Simulation summary

Task: estimate the DFT (PBEsol) result for Ba$_2$RuCuN (space group P4/mmm).
Answer: DOS within ~0.2 eV of E$_F$ 0.385 states/eV per atom, G$_H$ 30.41 GPa, E$_{VRH}$ 78.82 GPa, C11 103.7 GPa, C12 21.39 GPa and C13 20.91 GPa

Q: What does DFT (PBEsol) give for CsKAuP (space group P2$_1$/m)?
A: The volume is 30.4 A^3/atom.

Task: estimate the rVV10 result for GeSb$_4$Se$_7$ (space group P$\bar{3}$m1).
Answer: bulk modulus K 42 GPa

Q: What does MACE-MPA-0 (machine-learned potential) give for CdPbS2 (space group R3m)?
A: The volume is 30.7 A^3/atom.

Task: estimate the WC result for CdZn3Se3Te (space group P3m1) (+1.5% uniaxial strain along [11-20]).
Answer: strain energy E$_s$ 0.724 meV per atom and uniaxial tensile stress (negative in compression) 0.681 GPa

Task: estimate the DFT (r2SCAN) result for Heusler HfPd$_2$Sn.
Answer: formation energy -0.72 eV per atom

Task: estimate the hybrid DFT (HSE06) result for Lu$_2$PdAg (space group P4/mmm) (constrained to the Sc$_2$PdAg lattice).
Answer: DOS within ~0.2 eV of E$_F$ 0.505 states/eV per atom and average electron speed at the Fermi level 7.092 10⁵ m/s

Task: estimate the DFT (PBEsol) result for Mn2CoGa (space group F-43m) (remark: doubtful).
Answer: magnetic moment per atom 0.51 μB/atom
Experimentally, it has a saturation moment per atom of 0.505 μB (polycrystal, SQUID magnetometry at 5 K in 5 T).